Formula	Symmetry	Method	Result	measured
WMo₅	C2/m, No. 12	r2SCAN meta-GGA	L* 81; a* 1; CIELAB b* -1; chroma C* 1	-
CuGa5Se8	P-42m	r2SCAN shifted to the HSE06 gap	index of refraction at 589 nm for light polarized perpendicular to the c-axis 2.90; c-axis refractive index at 589 nm 3.10	refractive index 2.67 (polycrystal, at 1550 nm, 295 K, spectroscopic ellipsometry at 0.8 eV), refractive index 2.62 (polycrystal, 295 K, Cauchy fit to ellipsometric refractive index)